At the SevenNet-0 (machine-learned potential) level, a neutral vacant Zn site in orthorhombic Mg₆ZnGa in Amm2 (32-atom supercell, referenced to the pure elements) shows a formation energy E_f of 0.6 eV.
At the DD-r2SCANH level, a neutral vacant Si site in monoclinic Li₄Sr₃Si₂N₆ in C2/m (supercell of 45 atoms) (remark: doubtful) shows a theoretical widest band gap in the vicinity of the Fermi level of 0.817 eV.
At the DFT (PBEsol) level, the trigonal Sc₃AgIn₂(10-10) surface in P-3m1 (4.3 Å thick) shows a work function of 3.6 eV.
At the BLYP level, the post-perovskite CaIrO₃(110) surface (6.0 Å thick) shows a theoretical VBM–CBM gap of 0.0 eV. Measurements on bulk CaIrO3 (post-perovskite, Cmcm) find a band gap of 0.34 eV (resistivity).
At the rev-vdW-DF2 level, a neutral vacant Se site in tetragonal ordered KLiSe₀.₅Te₀.₅ in P4mm (48-atom supercell, referenced to the pure elements) (remark: doubtful: it includes the strain energy of another functional's geometry) shows a formation energy E_f of 4.5 eV.
According to hybrid DFT (HSE06), Cd substituting for Mg (14-fold site) in Mg3Ag4Al in I4/mmm (1 in 15) has a substitution energy E_sub of 0.3 eV.
According to r2SCAN+rVV10, a sheet of CoC4N2H4Cl2 in Cmmm (1 layer) has a VBM depth below vacuum of 5.2 eV.
According to M11, As incorporated on the S sublattice (next to 3 Cd and 1 Mg) in trigonal ordered Mg₀.₅Cd₀.₅S₀.₅Se₀.₅ in P3m1 (1/8 substitution) has a theoretical widest band gap in the vicinity of the Fermi level of 2.527 eV, a theoretical highest occupied to lowest unoccupied eigenvalue gap of 0.000 eV and a largest local spin magnetic moment μ_spin of 0.329 μB.
According to DFT (r2SCAN), monoclinic AgZn₂GaTe₄ in Pm has a θD from elastic constants of 192.6 K.
According to vdW-DF2, the hexagonal Sc₃RuCo₂Sn₃(10-10) surface in P-62m (19.2 Å thick) (remark: doubtful: it includes the strain energy of another functional's geometry) has a surface energy σ of 1.0 J/m2.
At the HSEsol level, the tetragonal LaRhNiAl₂(100) surface in P4/nmm (4.3 Å thick) shows a theoretical VBM–CBM gap of 0.0 eV.
At the hybrid DFT (HSE06) level, Se incorporated on the O sublattice in 2H-AgAlO₂ (1/16 substitution) (remark: doubtful: it includes the strain energy of another functional's geometry) shows a substitution energy E_sub of 5.0 eV.
At the vdW-DF-cx level, the trigonal SrVZnF₆(11-20) surface in P312 (8.1 Å thick) shows a largest local spin magnetic moment μ_spin of 2.761 μB.
According to DFT-LDA, the rhombohedral BiInO₃(11-20) surface in R3c (8.8 Å thick) has a CBM depth below vacuum of 4.1 eV.
At the DFT (r2SCAN) level, trigonal Sc₂AuGa₃ in P3m1 shows a ΔHf of -0.7 eV atom⁻¹.
At the B1WC level, orthorhombic Sc₂InN₃ in Pmmm shows a theoretical widest band gap in the vicinity of the Fermi level of 1.764 eV and a theoretical highest occupied to lowest unoccupied eigenvalue gap of 1.764 eV.
According to DFT (r2SCAN), a freestanding sheet of monoclinic BiInTe₃ in P2₁/m (1L) has a VBM depth below vacuum of 5.3 eV.
At the OFR2 level, a (001) film of Ni4Au2Sn7 (about 8 Å thick (on the ordered crystal's own axes), with In for the outermost Sn) shows a work function of 4.5 eV.
At the DFT (PBEsol) level, V substituting for W in Mg3WN4 in Pmn21 (1 in 4) shows a net spin magnetization integrated over the cell of 1 μB and a largest local spin magnetic moment μ_spin of 0.163 μB.
At the EV93 level, the orthorhombic LaRu₂GeN(100) surface in Cmcm (3.9 Å thick) shows an average DOS within approximately ±0.2 eV of the Fermi level of 0.629 states/eV per atom.
According to DFT-LDA, cubic PdAl in P2₁3 has an average DOS within approximately ±0.4 eV of the Fermi level of 0.272 states/eV per atom.
At the DFT (r2SCAN) level, the hexagonal Mg₃Y₂Cu(10-10) surface in P6₃/mmc (10.2 Å thick) shows a mean nearest-neighbour (NN) spacing of 2.960 Å, a distance between the top and bottom atomic planes of the slab of 8.620 Å and a smallest interatomic separation of 2.729 Å.
At the hybrid DFT (HSE06) level, the (100) surface of V5GaAl2 in I4/mmm (9.1 Å film) shows a theoretical VBM–CBM gap of 0.0 eV.
According to PET-OMat-S (machine-learned potential), a neutral vacant Yb site in NaCl-type YbP (in the ytterbium-rich limit, using a cell of 32 atoms) has a formation energy E_f of 6.2 eV.